r²SCAN, harmonic run on RbB6 (space group Pm-3m) finished: lowest Γ-point optical phonon frequency (r2SCAN, negative if imaginary) = 208 1/cm, r2SCAN maximum zone-center phonon frequency without the nonanalytic correction = 1152 1/cm, softest cell-doubling zone-boundary phonon in r2SCAN (imaginary frequencies given as negative) = 136 1/cm, largest imaginary phonon frequency (r2SCAN, given as negative, 0 if none) = 0 1/cm, ω_max (r2SCAN) = 1152 1/cm, mean vibrational frequency from the r²SCAN functional = 541 1/cm
r²SCAN+rVV10, harmonic run on ZnAg2SiTe4 (space group I-4) finished: lowest Γ-point optical phonon frequency (r2SCAN, negative if imaginary) = 25 1/cm, r2SCAN maximum zone-center phonon frequency without the nonanalytic correction = 339 1/cm, softest cell-doubling zone-boundary phonon in r2SCAN (imaginary frequencies given as negative) = 26 1/cm, largest imaginary phonon frequency (r2SCAN, given as negative, 0 if none) = 0 1/cm, ω_max (r2SCAN) = 355 1/cm, mean vibrational frequency from the r²SCAN functional = 132 1/cm
r²SCAN+rVV10, harmonic run on Bi2Ba5O2 (space group P4/mmm) finished: lowest Γ-point optical phonon frequency (r2SCAN, negative if imaginary) = 40 1/cm, r2SCAN maximum zone-center phonon frequency without the nonanalytic correction = 356 1/cm, softest cell-doubling zone-boundary phonon in r2SCAN (imaginary frequencies given as negative) = 15 1/cm, largest imaginary phonon frequency (r2SCAN, given as negative, 0 if none) = 0 1/cm, ω_max (r2SCAN) = 356 1/cm, mean vibrational frequency from the r²SCAN functional = 112 1/cm
r²SCAN+rVV10, harmonic run on As2TeS2 (space group C2/m) finished: lowest Γ-point optical phonon frequency (r2SCAN, negative if imaginary) = -65 1/cm, r2SCAN maximum zone-center phonon frequency without the nonanalytic correction = 331 1/cm, softest cell-doubling zone-boundary phonon in r2SCAN (imaginary frequencies given as negative) = -74 1/cm, largest imaginary phonon frequency (r2SCAN, given as negative, 0 if none) = -74 1/cm, ω_max (r2SCAN) = 341 1/cm
r²SCAN, harmonic run on InRuLa3 (space group P63/mmc) finished: lowest Γ-point optical phonon frequency (r2SCAN, negative if imaginary) = 13 1/cm, r2SCAN maximum zone-center phonon frequency without the nonanalytic correction = 160 1/cm, softest cell-doubling zone-boundary phonon in r2SCAN (imaginary frequencies given as negative) = 17 1/cm, largest imaginary phonon frequency (r2SCAN, given as negative, 0 if none) = 0 1/cm, ω_max (r2SCAN) = 160 1/cm, mean vibrational frequency from the r²SCAN functional = 82 1/cm
r²SCAN, harmonic run on hexagonal Mn5Si3 finished: lowest Γ-point optical phonon frequency (r2SCAN, negative if imaginary) = 99 1/cm, r2SCAN maximum zone-center phonon frequency without the nonanalytic correction = 444 1/cm, softest cell-doubling zone-boundary phonon in r2SCAN (imaginary frequencies given as negative) = 81 1/cm, largest imaginary phonon frequency (r2SCAN, given as negative, 0 if none) = 0 1/cm, ω_max (r2SCAN) = 444 1/cm, mean vibrational frequency from the r²SCAN functional = 253 1/cm
r²SCAN, harmonic run on rock-salt LiI finished: lowest Γ-point optical phonon frequency (r2SCAN, negative if imaginary) = 125 1/cm, r2SCAN maximum zone-center phonon frequency without the nonanalytic correction = 125 1/cm, softest cell-doubling zone-boundary phonon in r2SCAN (imaginary frequencies given as negative) = 47 1/cm, largest imaginary phonon frequency (r2SCAN, given as negative, 0 if none) = 0 1/cm, ω_max (r2SCAN) = 304 1/cm, mean vibrational frequency from the r²SCAN functional = 118 1/cm [expt.: LiI (Fm-3m): highest zone-centre phonon = 144 cm⁻¹ (film, far-infrared transmission)]
r²SCAN, harmonic run on Ti3Ca2O8 (space group C2/m) finished: lowest Γ-point optical phonon frequency (r2SCAN, negative if imaginary) = 82 1/cm, r2SCAN maximum zone-center phonon frequency without the nonanalytic correction = 698 1/cm, softest cell-doubling zone-boundary phonon in r2SCAN (imaginary frequencies given as negative) = 66 1/cm, largest imaginary phonon frequency (r2SCAN, given as negative, 0 if none) = 0 1/cm, ω_max (r2SCAN) = 756 1/cm, mean vibrational frequency from the r²SCAN functional = 371 1/cm
r²SCAN+rVV10, harmonic run on SrBa2SeO6 (space group Fm-3m) finished: lowest Γ-point optical phonon frequency (r2SCAN, negative if imaginary) = 70 1/cm, r2SCAN maximum zone-center phonon frequency without the nonanalytic correction = 735 1/cm, softest cell-doubling zone-boundary phonon in r2SCAN (imaginary frequencies given as negative) = 79 1/cm, largest imaginary phonon frequency (r2SCAN, given as negative, 0 if none) = 0 1/cm, ω_max (r2SCAN) = 735 1/cm, mean vibrational frequency from the r²SCAN functional = 318 1/cm
r²SCAN, harmonic run on Sr3Au8 (space group Immm) finished: lowest Γ-point optical phonon frequency (r2SCAN, negative if imaginary) = 21 1/cm, r2SCAN maximum zone-center phonon frequency without the nonanalytic correction = 145 1/cm, softest cell-doubling zone-boundary phonon in r2SCAN (imaginary frequencies given as negative) = 11 1/cm, largest imaginary phonon frequency (r2SCAN, given as negative, 0 if none) = 0 1/cm, ω_max (r2SCAN) = 152 1/cm, mean vibrational frequency from the r²SCAN functional = 81 1/cm
r²SCAN, harmonic run on Ba4B2ON4 (space group Cmce) finished: lowest Γ-point optical phonon frequency (r2SCAN, negative if imaginary) = 35 1/cm, r2SCAN maximum zone-center phonon frequency without the nonanalytic correction = 1713 1/cm, softest cell-doubling zone-boundary phonon in r2SCAN (imaginary frequencies given as negative) = 21 1/cm, largest imaginary phonon frequency (r2SCAN, given as negative, 0 if none) = 0 1/cm, ω_max (r2SCAN) = 1746 1/cm, mean vibrational frequency from the r²SCAN functional = 359 1/cm
r²SCAN, harmonic run on InLaSr (space group Pnma) finished: lowest Γ-point optical phonon frequency (r2SCAN, negative if imaginary) = 27 1/cm, r2SCAN maximum zone-center phonon frequency without the nonanalytic correction = 148 1/cm, softest cell-doubling zone-boundary phonon in r2SCAN (imaginary frequencies given as negative) = 23 1/cm, largest imaginary phonon frequency (r2SCAN, given as negative, 0 if none) = 0 1/cm, ω_max (r2SCAN) = 151 1/cm, mean vibrational frequency from the r²SCAN functional = 87 1/cm
r²SCAN, harmonic run on C54 TiSi2 (space group Fddd) finished: lowest Γ-point optical phonon frequency (r2SCAN, negative if imaginary) = 197 1/cm, r2SCAN maximum zone-center phonon frequency without the nonanalytic correction = 442 1/cm, softest cell-doubling zone-boundary phonon in r2SCAN (imaginary frequencies given as negative) = 125 1/cm, largest imaginary phonon frequency (r2SCAN, given as negative, 0 if none) = 0 1/cm, ω_max (r2SCAN) = 442 1/cm, mean vibrational frequency from the r²SCAN functional = 281 1/cm
r²SCAN, harmonic run on Cd3SiO5 (space group P-43m) finished: lowest Γ-point optical phonon frequency (r2SCAN, negative if imaginary) = 90 1/cm, r2SCAN maximum zone-center phonon frequency without the nonanalytic correction = 938 1/cm, softest cell-doubling zone-boundary phonon in r2SCAN (imaginary frequencies given as negative) = -24 1/cm, largest imaginary phonon frequency (r2SCAN, given as negative, 0 if none) = -24 1/cm, ω_max (r2SCAN) = 990 1/cm
r²SCAN+rVV10, harmonic run on La2LiCsS4 (space group Cmcm), element: Li finished: lowest Γ-point optical phonon frequency (r2SCAN, negative if imaginary) = 41 1/cm, r2SCAN maximum zone-center phonon frequency without the nonanalytic correction = 435 1/cm, softest cell-doubling zone-boundary phonon in r2SCAN (imaginary frequencies given as negative) = 25 1/cm, largest imaginary phonon frequency (r2SCAN, given as negative, 0 if none) = 0 1/cm, ω_max (r2SCAN) = 435 1/cm, mean vibrational frequency from the r²SCAN functional = 181 1/cm
r²SCAN, harmonic run on Sc4Sr3O9 (space group R3) finished: lowest Γ-point optical phonon frequency (r2SCAN, negative if imaginary) = 39 1/cm, r2SCAN maximum zone-center phonon frequency without the nonanalytic correction = 732 1/cm, softest cell-doubling zone-boundary phonon in r2SCAN (imaginary frequencies given as negative) = -17 1/cm, largest imaginary phonon frequency (r2SCAN, given as negative, 0 if none) = -17 1/cm, ω_max (r2SCAN) = 732 1/cm
r²SCAN, harmonic run on Cd2Ge2Sb3N (space group C2) finished: lowest Γ-point optical phonon frequency (r2SCAN, negative if imaginary) = 34 1/cm, r2SCAN maximum zone-center phonon frequency without the nonanalytic correction = 589 1/cm, softest cell-doubling zone-boundary phonon in r2SCAN (imaginary frequencies given as negative) = 21 1/cm, largest imaginary phonon frequency (r2SCAN, given as negative, 0 if none) = 0 1/cm, ω_max (r2SCAN) = 609 1/cm, mean vibrational frequency from the r²SCAN functional = 171 1/cm
r²SCAN, harmonic run on In2Pd (space group Fm-3m) finished: lowest Γ-point optical phonon frequency (r2SCAN, negative if imaginary) = 127 1/cm, r2SCAN maximum zone-center phonon frequency without the nonanalytic correction = 150 1/cm, softest cell-doubling zone-boundary phonon in r2SCAN (imaginary frequencies given as negative) = 54 1/cm, largest imaginary phonon frequency (r2SCAN, given as negative, 0 if none) = 0 1/cm, ω_max (r2SCAN) = 171 1/cm, mean vibrational frequency from the r²SCAN functional = 112 1/cm
r²SCAN, harmonic run on RuY2 (space group Pnma) finished: lowest Γ-point optical phonon frequency (r2SCAN, negative if imaginary) = 11 1/cm, r2SCAN maximum zone-center phonon frequency without the nonanalytic correction = 184 1/cm, softest cell-doubling zone-boundary phonon in r2SCAN (imaginary frequencies given as negative) = -20 1/cm, largest imaginary phonon frequency (r2SCAN, given as negative, 0 if none) = -20 1/cm, ω_max (r2SCAN) = 193 1/cm
r²SCAN, harmonic run on D023 Al3Hf finished: lowest Γ-point optical phonon frequency (r2SCAN, negative if imaginary) = 110 1/cm, r2SCAN maximum zone-center phonon frequency without the nonanalytic correction = 340 1/cm, softest cell-doubling zone-boundary phonon in r2SCAN (imaginary frequencies given as negative) = 66 1/cm, largest imaginary phonon frequency (r2SCAN, given as negative, 0 if none) = 0 1/cm, ω_max (r2SCAN) = 373 1/cm, mean vibrational frequency from the r²SCAN functional = 233 1/cm
r²SCAN, harmonic run on Mn5Si3-type Zr5Si3 (space group P63/mcm) finished: lowest Γ-point optical phonon frequency (r2SCAN, negative if imaginary) = 101 1/cm, r2SCAN maximum zone-center phonon frequency without the nonanalytic correction = 366 1/cm, softest cell-doubling zone-boundary phonon in r2SCAN (imaginary frequencies given as negative) = 76 1/cm, largest imaginary phonon frequency (r2SCAN, given as negative, 0 if none) = 0 1/cm, ω_max (r2SCAN) = 366 1/cm, mean vibrational frequency from the r²SCAN functional = 214 1/cm
r²SCAN, harmonic run on Cu4Y3Ge4 (space group Immm), element: Y finished: lowest Γ-point optical phonon frequency (r2SCAN, negative if imaginary) = 35 1/cm, r2SCAN maximum zone-center phonon frequency without the nonanalytic correction = 239 1/cm, softest cell-doubling zone-boundary phonon in r2SCAN (imaginary frequencies given as negative) = 53 1/cm, largest imaginary phonon frequency (r2SCAN, given as negative, 0 if none) = 0 1/cm, ω_max (r2SCAN) = 246 1/cm, mean vibrational frequency from the r²SCAN functional = 153 1/cm
r²SCAN, harmonic run on In2CuPd3Mn2 (space group R3m) finished: lowest Γ-point optical phonon frequency (r2SCAN, negative if imaginary) = 59 1/cm, r2SCAN maximum zone-center phonon frequency without the nonanalytic correction = 189 1/cm, softest cell-doubling zone-boundary phonon in r2SCAN (imaginary frequencies given as negative) = 36 1/cm, largest imaginary phonon frequency (r2SCAN, given as negative, 0 if none) = 0 1/cm, ω_max (r2SCAN) = 202 1/cm, mean vibrational frequency from the r²SCAN functional = 131 1/cm
r²SCAN, harmonic run on MgAl2S4 (space group I-4) finished: lowest Γ-point optical phonon frequency (r2SCAN, negative if imaginary) = 132 1/cm, r2SCAN maximum zone-center phonon frequency without the nonanalytic correction = 449 1/cm, softest cell-doubling zone-boundary phonon in r2SCAN (imaginary frequencies given as negative) = 67 1/cm, largest imaginary phonon frequency (r2SCAN, given as negative, 0 if none) = 0 1/cm, ω_max (r2SCAN) = 513 1/cm, mean vibrational frequency from the r²SCAN functional = 277 1/cm
r²SCAN+rVV10, harmonic run on Ca2Ba2As2O (space group I4/mmm) finished: lowest Γ-point optical phonon frequency (r2SCAN, negative if imaginary) = 69 1/cm, r2SCAN maximum zone-center phonon frequency without the nonanalytic correction = 335 1/cm, softest cell-doubling zone-boundary phonon in r2SCAN (imaginary frequencies given as negative) = 34 1/cm, largest imaginary phonon frequency (r2SCAN, given as negative, 0 if none) = 0 1/cm, ω_max (r2SCAN) = 412 1/cm, mean vibrational frequency from the r²SCAN functional = 160 1/cm
r²SCAN, harmonic run on Ba8As5H (space group I-4) finished: lowest Γ-point optical phonon frequency (r2SCAN, negative if imaginary) = -40 1/cm, r2SCAN maximum zone-center phonon frequency without the nonanalytic correction = 321 1/cm, softest cell-doubling zone-boundary phonon in r2SCAN (imaginary frequencies given as negative) = -37 1/cm, largest imaginary phonon frequency (r2SCAN, given as negative, 0 if none) = -40 1/cm, ω_max (r2SCAN) = 368 1/cm
r²SCAN, harmonic run on Hg8Cs (space group I4/mmm) finished: lowest Γ-point optical phonon frequency (r2SCAN, negative if imaginary) = -16 1/cm, r2SCAN maximum zone-center phonon frequency without the nonanalytic correction = 70 1/cm, softest cell-doubling zone-boundary phonon in r2SCAN (imaginary frequencies given as negative) = -15 1/cm, largest imaginary phonon frequency (r2SCAN, given as negative, 0 if none) = -16 1/cm, ω_max (r2SCAN) = 74 1/cm
r²SCAN+rVV10, harmonic run on Li2ZnC2O6 (space group R-3) finished: lowest Γ-point optical phonon frequency (r2SCAN, negative if imaginary) = 129 1/cm, r2SCAN maximum zone-center phonon frequency without the nonanalytic correction = 1422 1/cm, softest cell-doubling zone-boundary phonon in r2SCAN (imaginary frequencies given as negative) = 29 1/cm, largest imaginary phonon frequency (r2SCAN, given as negative, 0 if none) = 0 1/cm, ω_max (r2SCAN) = 1584 1/cm, mean vibrational frequency from the r²SCAN functional = 553 1/cm
r²SCAN+rVV10, harmonic run on TcNaO4 (space group P21/c) finished: lowest Γ-point optical phonon frequency (r2SCAN, negative if imaginary) = 40 1/cm, r2SCAN maximum zone-center phonon frequency without the nonanalytic correction = 972 1/cm, softest cell-doubling zone-boundary phonon in r2SCAN (imaginary frequencies given as negative) = 19 1/cm, largest imaginary phonon frequency (r2SCAN, given as negative, 0 if none) = 0 1/cm, ω_max (r2SCAN) = 989 1/cm, mean vibrational frequency from the r²SCAN functional = 373 1/cm
r²SCAN, harmonic run on NaPd3H2 (space group Cmmm) finished: lowest Γ-point optical phonon frequency (r2SCAN, negative if imaginary) = -54 1/cm, r2SCAN maximum zone-center phonon frequency without the nonanalytic correction = 937 1/cm, softest cell-doubling zone-boundary phonon in r2SCAN (imaginary frequencies given as negative) = -110 1/cm, largest imaginary phonon frequency (r2SCAN, given as negative, 0 if none) = -110 1/cm, ω_max (r2SCAN) = 974 1/cm
r²SCAN+rVV10, harmonic run on Bi7In8Sb (space group F-43m) finished: lowest Γ-point optical phonon frequency (r2SCAN, negative if imaginary) = 20 1/cm, r2SCAN maximum zone-center phonon frequency without the nonanalytic correction = 162 1/cm, softest cell-doubling zone-boundary phonon in r2SCAN (imaginary frequencies given as negative) = 20 1/cm, largest imaginary phonon frequency (r2SCAN, given as negative, 0 if none) = 0 1/cm, ω_max (r2SCAN) = 166 1/cm, mean vibrational frequency from the r²SCAN functional = 97 1/cm
r²SCAN, harmonic run on Cu4KSb2 (space group R-3m) finished: lowest Γ-point optical phonon frequency (r2SCAN, negative if imaginary) = 9 1/cm, r2SCAN maximum zone-center phonon frequency without the nonanalytic correction = 200 1/cm, softest cell-doubling zone-boundary phonon in r2SCAN (imaginary frequencies given as negative) = -20 1/cm, largest imaginary phonon frequency (r2SCAN, given as negative, 0 if none) = -20 1/cm, ω_max (r2SCAN) = 212 1/cm